First-principles data

- CrO8V3 (space group #65), Sc-on-vanadium substitution (site 2 of 2), 1 in 6: DFT (PBEsol) electronic density of states near the Fermi level (within about 0.4 eV) 0.341 states/eV per atom, spin polarisation near the Fermi level 64.01 %, total spin moment ms of the cell 7.989 Bohr magnetons, maximum spin magnetic moment on a single atom 1.865 Bohr magnetons
- Co9S8 (space group I4/mmm), Ga substituting for Co (6-fold site), 1 in 18: DFT-LDA electronic density of states near the Fermi level (within about 0.4 eV) 0.565 states/eV per atom
- CdFeMg6O8 (space group #123), neutral missing O atom (next to 6 Mg), 32-atom cell: DFT (PBE) (remark: doubtful) electronic density of states near the Fermi level (within about 0.4 eV) 0.182 states/eV per atom, spin polarisation near the Fermi level -94.97 %
- Ag3Cu5 (space group #139): r2SCAN meta-GGA electronic density of states near the Fermi level (within about 0.4 eV) 0.295 states/eV per atom, Hill-averaged shear modulus GH 44.31 GPa, Young's modulus (Voigt–Reuss–Hill average) 119.7 GPa, ν_VRH 0.351, polycrystalline longitudinal elastic wave velocity vl 4.461 km s⁻¹, vt (polycrystal) 2.136 km s⁻¹
- NbMoSSe3 (space group P3m1), In substituting for Mo (next to 6 Se), 1 in 6: optB88-vdW electronic density of states near the Fermi level (within about 0.4 eV) 0.576 states/eV per atom
- CGe2Si (space group #115): DFT (PBE) electronic density of states near the Fermi level (within about 0.4 eV) 0.061 states/eV per atom
- AgBaIn2Ir (space group #107): optB88-vdW electronic density of states near the Fermi level (within about 0.4 eV) 0.597 states/eV per atom
- AgScSn (space group #157), In-on-Sn substitution (next to 6 Ag and 3 Sc), 1 in 9: DFT-LDA electronic density of states near the Fermi level (within about 0.4 eV) 0.356 states/eV per atom
- AlNi6Si (space group #123): WC (remark: doubtful) electronic density of states near the Fermi level (within about 0.4 eV) 0.735 states/eV per atom, spin polarisation near the Fermi level -19.47 %
- Ba2NbO6Ru (space group #225): DFT (PBE) (remark: doubtful) electronic density of states near the Fermi level (within about 0.4 eV) 0.308 states/eV per atom, spin polarisation near the Fermi level -61.29 %
- HfN3Zr2 (space group #139), Ta-on-Hf substitution, 1 in 5: r2SCAN meta-GGA electronic density of states near the Fermi level (within about 0.4 eV) 0.317 states/eV per atom
- NbMoS3Se (space group P3m1), Cl substituting for S (site 2 of 6), 16.7% Cl: r2SCAN meta-GGA electronic density of states near the Fermi level (within about 0.4 eV) 0.553 states/eV per atom
- MoNbS8W2 (space group #156), Bi-on-W substitution (site 1 of 2), 1 in 6: vdW-DF-C09 (remark: doubtful) electronic density of states near the Fermi level (within about 0.4 eV) 0.267 states/eV per atom
- Ti2FeCo (space group P4/mmm), Mn substituting for Co, 25% Mn: DFT (PBE) electronic density of states near the Fermi level (within about 0.4 eV) 0.611 states/eV per atom, spin polarisation near the Fermi level 28.95 %, total spin moment ms of the cell 1.916 Bohr magnetons, maximum spin magnetic moment on a single atom 0.719 Bohr magnetons
- Mo2NbS8W (space group #25): rev-vdW-DF2 electronic density of states near the Fermi level (within about 0.4 eV) 0.236 states/eV per atom
- Ni3RuSi8 (space group #221): r2SCAN meta-GGA electronic density of states near the Fermi level (within about 0.4 eV) 0.200 states/eV per atom
- HfN5TiZr3 (space group #160), neutral missing N atom (site 2 of 5), 40-atom cell: DFT-LDA electronic density of states near the Fermi level (within about 0.4 eV) 0.341 states/eV per atom
- GeSbScTe4 (space group #160), Sn-on-Sb substitution, 1 in 4: r2SCAN meta-GGA electronic density of states near the Fermi level (within about 0.4 eV) 0.113 states/eV per atom
- SeTeW (space group #6): DFT-LDA electronic density of states near the Fermi level (within about 0.4 eV) 0.275 states/eV per atom
- NbMo3Se8 (space group P-6m2): PBE+D3(BJ) electronic density of states near the Fermi level (within about 0.4 eV) 0.222 states/eV per atom
- AlCTaTi (space group #164): DFT (PBE) electronic density of states near the Fermi level (within about 0.4 eV) 0.327 states/eV per atom
- Co (space group #225): DFT (PBEsol) electronic density of states near the Fermi level (within about 0.4 eV) 1.148 states/eV per atom, spin polarisation near the Fermi level -60.63 %, maximum spin magnetic moment on a single atom 1.622 Bohr magnetons, direction-averaged ωp 7.522 eV, product of resistivity and electron mean free path, averaged over directions 4.453 10⁻¹⁶ Ω m²; vs measured: Co (P63/mmc): plasma energy 3.97 eV (Drude fit by eye to infrared optical constants), product of resistivity and mean free path 12.2 10⁻¹⁶ Ω m² (film, by Fuchs' model, Fuchs-Sondheimer fit of resistivity against thickness); Co (cubic close-packed (fcc), nanocrystalline, Fm-3m): ordered moment 1.8 μB (film, 21.6 nm, for Co, 300 K, SQUID magnetometry)
- O8PbRu3 (space group #12): DFT (PBE) electronic density of states near the Fermi level (within about 0.4 eV) 0.586 states/eV per atom
- Li3O16Ti8 (space group #115), neutral N interstitial, 27-atom cell: DFT (PBE) (remark: doubtful) electronic density of states near the Fermi level (within about 0.4 eV) 0.244 states/eV per atom